1. hexagonal Pb3Zr5Se in P6_3/mcm, no. 193: r²SCAN V/N 22.4 Å³/atom
2. trigonal Cs2MgTe2O6 in P-3m1, no. 164: DD-r2SCANH with spin-orbit coupling calculated band gap E_g 6.15 eV
3. tetragonal MoBe2ZnN4 in I-4, no. 82: r²SCAN net magnetic moment μ 0.00 Bohr magnetons per atom
4. orthorhombic Ag2Pt2MgBa in Cmmm, no. 65: r²SCAN net magnetic moment μ 0.00 Bohr magnetons per atom
5. tetragonal VFeO4 in I4_1md, no. 109: r2SCAN+U V/N 10.1 Å³/atom [measured: VFeO4 (Cmcm): volume = 11.86 Å³/atom (diffraction)]
6. L21 GaVRu2: r²SCAN E_f -0.55 eV per atom
7. trigonal Mg2SrN2 in P-3m1, no. 164: r²SCAN calculated band gap E_g 2.42 eV
8. orthorhombic NbTaZr2 in Cmmm, no. 65: r²SCAN calculated band gap E_g 0.00 eV
9. orthorhombic PdAgKO2 in Cmcm, no. 63: HSE calculated direct gap E_g^dir 2.97 eV, calculated density 5.78 g/cm3, E_compound − E_competing phases -18 meV atom⁻¹
10. hexagonal BaLiSb in P-6m2, no. 187: HSEsol calculated direct gap E_g^dir 1.27 eV, calculated fundamental gap including spin–orbit effects 1.05 eV, calculated density 4.76 g/cm3, E_compound − E_competing phases 22 meV atom⁻¹
11. Ca2CuZn2P3 in P63/mmc, gap: HSE06, wavelength: 589, thickness: 500: r²SCAN calculated Kane energy parameter of the lowest vertical band-to-band transition 0.00 eV
12. CrPS3 in C2/m: r2SCAN+rVV10 largest site-resolved magnetic moment 3.32 μB, J_s 0.00 T, energy gain of the FM state over the most stable alternative spin configuration -105 meV per magnetic atom
13. Tc2N in P63/mmc: GGA-PBEsol net magnetic moment μ 0.00 Bohr magnetons per atom
14. BiBO2F2 in P3121: GGA-PBE net magnetic moment μ 0.00 Bohr magnetons per atom
15. triclinic MnNaB2O5 in P-1, no. 2: r2SCAN+U largest site-resolved magnetic moment 3.34 μB, J_s 0.00 T, energy gain of the FM state over the most stable alternative spin configuration -1 meV per magnetic atom
16. monoclinic Cr5K2O10 in C2/m, no. 12: r2SCAN+U calculated density 4.30 g/cm3, N(E_F) 0.191 per eV per atom
17. hexagonal K3Bi2P3O12 in P6_3/m, no. 176: r²SCAN E_f -2.21 eV per atom
18. cubic NiRb2Br6 in Fm-3m, no. 225: r2SCAN+rVV10 net magnetic moment μ 0.00 Bohr magnetons per atom
19. monoclinic Cu2YO4 in C2/c, no. 15, element: Li: r²SCAN mean binding energy of lithium atoms occupying interstitial voids 1.78 eV per atom, average Li insertion potential vs. Li metal 1.78 V, volume expansion upon Li insertion 29.7 %, energy above competing phases after full Li insertion 150 meV atom⁻¹
20. CsFeF3 in Cmmm: r2SCAN+U V/N 15.6 Å³/atom [measured: CsFeF3 (P63/mmc): volume = 16.31 Å³/atom (diffraction)]
21. tetragonal Sn2Mn2MgSr in P4/nmm, no. 129: r²SCAN calculated band gap E_g 0.17 eV
22. orthorhombic Cr2AgO7 in Cmcm, no. 63: r2SCAN+U E_f -1.29 eV per atom
23. delafossite AgScO2 in R-3m: r²SCAN calculated density 5.57 g/cm3, E_compound − E_competing phases -32 meV atom⁻¹, E_coh 5.64 eV per atom
24. monoclinic NiHgF5 in C2/m, no. 12: r2SCAN+U calculated density 6.84 g/cm3, E_compound − E_competing phases 24 meV atom⁻¹
25. Pb3Bi2Te2Se4 in R-3m: r2SCAN+rVV10 V/N 30.8 Å³/atom
26. orthorhombic AuLuPbSe3 in Cmc2_1, no. 36: HSE calculated direct gap E_g^dir 2.06 eV
27. orthorhombic NiNaF3 in Cmcm, no. 63: r2SCAN+U net magnetic moment μ 0.00 Bohr magnetons per atom [measured: NiNaF3 (phase not stated): saturation moment per atom = 0.0118 μB (in a saturating field, 77 K, weak ferromagnetic moment of canted antiferromagnet)]
28. orthorhombic Ba2As in Pnma, no. 62: r2SCAN+rVV10 E_f -1.08 eV per atom
29. cubic NiCl2 in Fd-3m, no. 227: GGA-PBE calculated density 3.47 g/cm3, E_compound − E_competing phases 11 meV atom⁻¹, E_coh 3.20 eV per atom [measured: NiCl2 (R-3m): cohesive energy = 3.37 eV per atom (heats of formation); NiCl2 (hexagonal, R-3m): density = 3.55 g/cm³ (298 K)]
30. hexagonal RuCrBa2O6 in P6_3mc, no. 186, transition: Curie: PBE linear response Curie-Weiss temperature from linear response -1059 K, magnon bandwidth from linear-response theory 293 meV
31. orthorhombic CaNa2O2 in Pnma, no. 62: r²SCAN V/N 15.2 Å³/atom
32. cubic EuLiF3 in Pm-3m, no. 221: HSE HSE06 band gap 3.53 eV